Simulation summary

With PET-OMat, harmonic, on a structure that the potential relaxed and DFT didn't, we obtain for tetragonal Ru2Si2U [I4/mmm] (remark: without LO-TO splitting) a highest phonon wavenumber at q = 0 (without LO–TO splitting) of 445 1/cm. As measured, it has a highest zone-centre phonon of 434 cm⁻¹ (body-centred tetragonal, single crystal, 300 K, Raman scattering).